DFT results

Crystal  Space group  System  Theory  Remark  Result  observed
Sc3InAl2N6  P3m1  -  PBEsol  -  elastic Debye temperature 800.0 K  -
hexagonal Sn2Al3RuTi3  P-62m, hexagonal  -  rev-vdW-DF2  -  density of states within about 0.2 eV of the Fermi level 0.758 states/eV per atom  -
orthorhombic AgPdO2  Pmmm, orthorhombic  under biaxial strain of -1% in the (001) plane  HSE06  -  volume 13 Å³ per atom  -
triclinic Hg5CdS2Se4  P1, triclinic  under biaxial strain of +1% in the (001) plane  r2SCAN  -  lattice constant a 7.524 Å; lattice constant b 7.528 Å; lattice constant c 7.419 Å; density 7.270 g/cm³; mean distance to the nearest neighbour 2.607 Å; shortest distance from Se to its first shell of neighbours 2.667 Å  -
MgLa2SnO6  R-3  +0.8% uniaxial strain along [0001]  HSE06  -  volume 13 Å³ per atom  -
trigonal InLiTe2  P-3m1, trigonal  at p = 6 GPa  LDA  -  lowest optical phonon at the zone centre (negative if imaginary) 108.9 cm⁻¹  -
rhombohedral Zr2SrBaO6  R3, rhombohedral  -  vdW-DF3-opt1  -  highest zone-centre vibration of the computed cell 657.3 cm⁻¹; energy of mixing from SrZrO3 and BaZrO3 in the R-3 structure -0.181 meV/atom  -
Ru5Cu  P-6m2  -  r2SCAN+rVV10  -  density of states within about 0.2 eV of the Fermi level 0.811 states/eV per atom  -
tetragonal AlAgMg2Se4  I-42m, tetragonal  under biaxial strain of +1.6% in the (001) plane  r2SCAN  -  lowest optical phonon at the zone centre (negative if imaginary) 48.20 cm⁻¹; mean electronic relative permittivity 5.050; long-wavelength refractive index (mean over directions) 2.247; birefringence (extraordinary less ordinary index) -0.072  -
trigonal Zn5MgS5Se  P3m1, trigonal  -  r2SCAN  -  formation energy -1.1 eV per atom  -
In2Ga2AsSb3  Pm  -  PBEsol  -  calculated band gap 0.0 eV  -
orthorhombic In2GaZnAu4Ba2  C222, orthorhombic  under biaxial strain of +1% in the (001) plane  PBEsol  without LO-TO splitting  highest zone-center phonon 156 cm⁻¹  -
trigonal KSbS2  P-3m1, trigonal  -  PBEsol  -  bulk modulus 43 GPa  -
rhombohedral InKC2O6  R-3, rhombohedral  -  r2SCAN  -  lattice constant a 4.962 Å; lattice constant c 18.56 Å; density 3.448 g/cm³; mean distance to the nearest neighbour 1.515 Å; shortest distance from K to its first shell of neighbours 2.714 Å; longest distance from K to its first shell of neighbours 2.714 Å  -
Ba2SrPbSe4  P2/m  -  B3PW91  -  calculated smallest direct gap 3.366 eV  -
fluorite CdF2  Fm-3m  -  PBEsol  -  lowest optical phonon at the zone centre (negative if imaginary) 218.0 cm⁻¹  -
tetragonal Zn2TaTi  P4/mmm, tetragonal  -  PBEsol  -  lowest optical phonon at the zone centre (negative if imaginary) 125.6 cm⁻¹  -
WAlO4  C2/m  +3% shear strain between [100] and [010]  r2SCAN  -  energy relative to the unstrained cell 4.325 meV/atom; shear stress 4.651 GPa  -
hexagonal RhAs  P63/mmc, hexagonal  -  r2SCAN  -  lowest optical phonon at the zone centre (negative if imaginary) 67.35 cm⁻¹  -
CrB-type MnB  -  -  r2SCAN  -  lattice constant a 2.970 Å; lattice constant b 7.624 Å; lattice constant c 2.946 Å; density 6.546 g/cm³; mean distance to the nearest neighbour 1.987 Å  a = 3.01, b = 7.639, c = 2.942 Å (single crystal, single-crystal X-ray diffraction, on the paper's own axes); MnB (orthorhombic, Pnma): density = 6.45 g/cm³
Mg2Hf4CN  P-3m1  on the lattice of Mg2Ti4CN  r2SCAN  -  resistivity from phonons at 300 K (in the basal plane) 18.99 μΩ cm; resistivity from phonons at 300 K (along c) 37.70 μΩ cm; electron-phonon coupling constant λ 0.296; electrons' mean free path at 300 K 6.989 nm  -
monoclinic Ag4Sr2Ba2Sb3As  Cm, monoclinic  -  HSE06  -  calculated band gap 0.5 eV  -
triclinic AlGaIn4P2As4  P1, triclinic  -  LDA  -  hole mass (harmonic mean over directions) 0.102 m_e; energy of mixing from Ga5AlP2As4 and In5AlP2As4 in the R3 structure 6.952 meV/atom  -
cubic NiS  Fm-3m, cubic  -  PET-OMAD-S (machine-learned potential)  -  elastic Debye temperature 389.7 K  NiS (P63/mmc): Debye temperature = 373 K (calorimetric, low-temperature heat capacity)
Zn3Cd2HgTe6  P3m1  -  PBEsol  -  bulk modulus 45 GPa  -
MgAgSn  F-43m  -  HSE06  doubtful: it includes the strain energy of another functional's geometry  formation energy -0.1 eV per atom  -
NbFePtPd  I-4m2  on the lattice of VFePtPd  PET-OMat-S (machine-learned potential)  without LO-TO splitting  highest zone-center phonon 234 cm⁻¹  -
rhombohedral ZnHg2MgTe4  R3m, rhombohedral  -  PET-OMAD-S (machine-learned potential)  -  volume 33 Å³ per atom  -
α-TeO2  P41212  +1.2% uniaxial strain along [100]  MACE-MPA-0 (machine-learned potential)  -  volume 16 Å³ per atom  unstrained TeO2 (P41212): volume = 14.70 Å³/atom (diffraction)
hexagonal Ga3Au2Ca  P6/mmm, hexagonal  -  TM  -  volume 19 Å³ per atom  -
orthorhombic ordered Hf0.75Ti0.25C  Pmmm, orthorhombic  -  r2SCAN  -  bulk modulus 252 GPa  -
Na2AgCl3  Immm  -1% biaxial strain in the (001) plane  HSE06  -  longest distance from Cl to its first shell of neighbours 2.831 Å; strain normal to the (001) plane 0.957 %  -